Calculated properties

According to HSE, HgPt3O6 [Cmmm, orthorhombic] has a computed Eg of 1.12 eV.
At the PBEsol+DMFT at 600 K, paramagnetic level, AlTi2O5 [Cmc21] shows a largest DMFT instantaneous on-site magnetic moment (z component) of 1.37 μ_B, a largest long-time local moment (z component, paramagnetic DMFT) of 0.94 μ_B and a PM-phase electronic gap within DMFT of 0.85 eV.
According to r²SCAN, Nb4FeP [P4/nbm, tetragonal] has a shear modulus G of 118 GPa and a tensile modulus of 295 GPa.
According to the RPA on the bulk modulus (on r2SCAN's orbitals), CuScSeS [C2/m] has a B0 (RPA) of 72.9 GPa.
At the r²SCAN level, TiNiSi-type MnNiGe (remark: the magnetic order is undecided) shows a max. atomic moment of 3.54 μ_B, a μ0M of 0.98 T, a spin polarization ratio at the Fermi energy (absolute value) of 3 % and an energy advantage of parallel spin alignment over the best alternative arrangement of 4 meV per magnetic atom.
According to diffusion Monte Carlo on cohesion (with LDA's fixed nodes), SrYScTe4 [P2/m, monoclinic] has a DMC atomization energy per atom of 4.53 eV atom⁻¹.
According to r²SCAN, KTlSe3 [P2_1/c, monoclinic] has an atomic volume of 32.9 Å³ per atom.
At the r2SCAN+rVV10 level, a (0001)-oriented surface of Bi2Sn2Te5 [P-3m1, trigonal] shows a surface energy γ of 0.15 J/m².
At the the Wannier-Mott model (on r2SCAN's masses and permittivity) level, BaCaGe [Pnma, orthorhombic] (remark: by the Wannier-Mott model) shows a computed excitonic binding energy entering the optical bandgap of 0.02 eV.
As measured, ZnIn2Se4 (I-4) has a band gap of 1.82 eV. At the HSE level, defect chalcopyrite ZnIn2Se4 shows a computed Eg of 1.94 eV.
According to r²SCAN, the (311) surface of Sr2AlNbO6 [Fm-3m] has a surface energy γ of 1.39 J/m².
According to r2SCAN+U, MnSnF4 [Cmc2_1, orthorhombic] has a shear modulus G of 18 GPa and a tensile modulus of 45 GPa.
At the r²SCAN level, Co4ZnSi3 [R3, rhombohedral] shows an atomic volume of 11.0 Å³ per atom.
According to r²SCAN, the (102) surface of Ba2TeF2 [I4/mmm] has a surface energy γ of 0.48 J/m².
According to r²SCAN, Ti4SiC3 MAX phase has a shear modulus G of 161.6 GPa and a tensile modulus of 384 GPa.
At the r²SCAN level, SrRh4Si3 [P4/mmm] shows a shear modulus G of 66 GPa and a tensile modulus of 163 GPa.
According to GGA-PBEsol, Zr2PbC MAX phase has a density-of-states ratio g(EF)/⟨g(E)⟩ (average taken on the fuller side) of 0.84 and an average electronic DOS on the fuller side of EF of 0.52 per eV per atom.
At the r²SCAN level, the (041) surface of Y3Cu2 [Cmmm] shows a surface energy γ of 1.13 J/m².
According to LDA, a (001)-oriented surface of BaPd2In [Pmmn, orthorhombic] has a work function of 2.43 eV.
At the r2SCAN+rVV10 level, Ba3Te4O11 [P-1, triclinic] shows a formation energy per atom of -2.00 eV atom⁻¹.
At the r2SCAN+DMFT at 600 K with a fixed double counting, paramagnetic level, Mn3C [Pnma] shows an energy gap from paramagnetic DMFT of 0.0 eV, a largest DMFT instantaneous on-site magnetic moment (z component) of 2.43 μ_B and a largest long-time local moment (z component, paramagnetic DMFT) of 1.32 μ_B.
According to r²SCAN, stannite Cu2BeSnSe4 [I-42m] has an atomic volume of 21.5 Å³ per atom.
At the r²SCAN level, Mn5Ge [P-1, triclinic] shows a shear modulus G of 42 GPa and a tensile modulus of 105 GPa.
According to PBEsol+DMFT at 600 K with a fixed double counting, 1T-NbTe2 [P-3m1, trigonal] has a magnetic-ion PDOS normalized to the total DOS at the poorer DMFT gap edge (0 when the gap is absent or determined by a wide band) of 0.00 %.